First-principles data

Crystal  Symmetry  Case  Theory  Result  experimental value
Nb2RuSi2  P4/mbm  (100) surface, 12.1 Å film  rev-vdW-DF2  work function 4.50 eV  -
Ti4WGe3  I4/mcm  (101) surface, 6.8 Å film  r2SCAN+SOC  density of states within about 0.2 eV of the Fermi level 0.919 states/eV per atom  -
avogadrite (KBF4)  Pnma, No. 62  (100) slab, slab thickness = 13.0 Å  HSE06  mean distance to the nearest neighbour 1.616 Å; distance between the film's outermost nuclei 11.92 Å; shortest distance between two atoms 1.383 Å  -
SrCo2PAs  I4mm  Ir substituting for Co, 1 in 10  PET-OMat-S (machine-learned potential)  substitution energy 0.07 eV  -
Hf6CN5  R-3, No. 148  P dopant on a N site (P_N) (site 1 of 3), 1-in-20 replacement  PBEsol  density of states within about 0.4 eV of the Fermi level 0.234 states/eV per atom  -
Ba2Sr6Ca intermetallic  C2/m, No. 12  (100) slab, slab thickness = 18.7 Å  PBEsol  calculated band gap 0.00 eV  -
Cu2MnSiS4  I-42m, No. 121  -  HSE06  calculated widest gap near the Fermi level 2.595 eV; calculated gap between filled and empty levels 2.595 eV; largest spin moment on one atom 4.484 μB  Cu2MnSiS4 (Pmn21): ordered moment = 4.1 μB (for Mn, 2 K, neutron powder diffraction)
1T-VSe2  P-3m1  Si substituting for Se, 1 in 18  rVV10  density of states within about 0.4 eV of the Fermi level 0.688 states/eV per atom; spin polarisation near the Fermi level 11.12 %; net spin moment of the cell 5.045 μB; largest spin moment on one atom 0.969 μB  -